How well do first-principles methods describe (C12H8Cl)Cl (P-1)?

Volume
- lab: 10.75 Å³/atom (125 K, diffraction)
- calculated, r²SCAN+D4: 10.8 Å³/atom
- calculated, HSE06+D3: 10.75 Å³/atom